DFT results

Task: estimate the evGW0@r²SCAN result for orthorhombic Cs2PdS2 in #36 (-3.6% biaxial strain parallel to (100)).
Answer: calculated direct band gap 2.910 eV

Q: What does r²SCAN+rVV10 give for Sn2ZnO3 in P21/m?
A: The calculated direct band gap is 0.828 eV.

Task: estimate the r²SCAN0 result for monoclinic ZnPb2S2Se in #5.
Answer: calculated direct band gap 2.379 eV

Task: estimate the vdW-DF-C09 result for scrutinyite-type tin(IV) oxide.
Answer: calculated direct band gap 1.178 eV
Measurements on SnO2 (Pbcn) find a band gap of 3.74 eV (film, optical transmission).

Task: estimate the HSE12s result for MgPb2Zn3Te6 in P3m1.
Answer: calculated direct band gap 1.858 eV

Task: estimate the DSH result for tetragonal C5H5NO in #92 (pressure: 4 GPa).
Answer: calculated direct band gap 5.790 eV

Q: What does vdW-DF2 give for tetragonal ordered MgS0.5Se0.5 in #122?
A: The calculated direct band gap is 2.704 eV.

Task: estimate the DD-RSH-CAM result for triclinic C7H3ClN2O2 in #2.
Answer: calculated direct band gap 5.816 eV

Task: estimate the LDA result for monoclinic Cd2HgZnS4 in #6 (-3% biaxial strain parallel to (001)).
Answer: calculated direct band gap 0.517 eV

Task: estimate the MS1 result for NbVO5 in P4/nmm.
Answer: calculated direct band gap 2.038 eV

Task: estimate the HSE06+D3(BJ) result for triclinic C5H5NSe3 in #2.
Answer: calculated direct band gap 1.793 eV

Task: estimate the evGW@r²SCAN result for monoclinic auric chloride in #14.
Answer: calculated direct band gap 4.548 eV

Q: What does B3PW91 give for trigonal Zr3PtS6Se2 in #156?
A: The calculated direct band gap is 2.166 eV.

Task: estimate the mBEEF result for Tl2Ga2Se3S in Fmm2.
Answer: calculated direct band gap 0.880 eV

Task: estimate the optB88-vdW result for monoclinic Li4YSc3Te8 in #12.
Answer: calculated direct band gap 0.622 eV

Q: What does AM05 give for Pb5SnS5Se in Pm (remark: doubtful: the gap is so narrow that the bands may be crossed or inverted)?
A: The calculated direct band gap is 0.119 eV.

Task: estimate the B1WC result for BiSbSeTe2 in R3m.
Answer: calculated direct band gap 0.572 eV

Q: What does DD-RSH-CAM give for cubic Li3BiO4 in #217 (lattice parameters set to Li3NbO4 values)?
A: The calculated direct band gap is 4.893 eV.

Task: estimate the r2SCAN result for InBiNb2O8 in I-4.
Answer: calculated direct band gap 3.120 eV

Q: What does PBE0 give for monoclinic C2H6Se6 in #14 (-0.5% axial strain in the [010] direction)?
A: The calculated direct band gap is 2.086 eV.

Q: What does v2-sregTM give for Cd3PbSe2Te2 in Fmm2?
A: The calculated direct band gap is 1.600 eV.

Task: estimate the MGGAC result for C20H17ClN2O4 in P1 (at 8 GPa).
Answer: calculated direct band gap 3.423 eV

Task: estimate the DD-PBE0 result for In2Si2O7 in C2/m.
Answer: calculated direct band gap 5.948 eV

Task: estimate the OFR2 result for orthorhombic InGa4P2As3 in #44.
Answer: calculated direct band gap 0.719 eV